Simulation summary

Ti3Co2RuSi3 (space group Amm2); HSE06 (remark: doubtful: it includes the strain energy of another functional's geometry); energy of formation: -0.75 eV per atom
In2B3P2Sb3 (space group R3m, no. 160); PBEsol; volume: 20.6 Å³ per atom
Sb2Se2Te (space group R-3m, no. 166), -1% strain applied along the [11-20] axis; LDA; volume: 27.0 Å³ per atom [experimental value: unstrained Sb2Se2Te (R3m): volume 28.79 Å³/atom (diffraction)]
C3H7PO2 (space group P-1, no. 2), pressurized to 3 GPa; LDA; hole mass (harmonic mean over directions): 1.706 m_e
SrMoO3 (space group Imma), +1.6% biaxial strain in the (001) plane; PET-OMAD-S (machine-learned potential); energy relative to the unstrained cell: 5.026 meV/atom; mean in-plane stress, positive in tension: 4.080 GPa
Ba2Pt3AgSn4 (space group P-4m2); r2SCAN; density of states within about 0.2 eV of the Fermi level: 0.467 states/eV per atom
Cu2Al5 (space group R-3m, no. 166), -1.6% isotropic strain within the (0001) plane; r2SCAN; density of states within about 0.2 eV of the Fermi level: 0.296 states/eV per atom; energy relative to the unstrained cell: 5.208 meV/atom; mean in-plane stress, positive in tension: -3.763 GPa
Pb3Te2Br2 (space group C2/m, no. 12), +0.75% isotropic strain within the (001) plane; PBEsol; volume: 36.7 Å³ per atom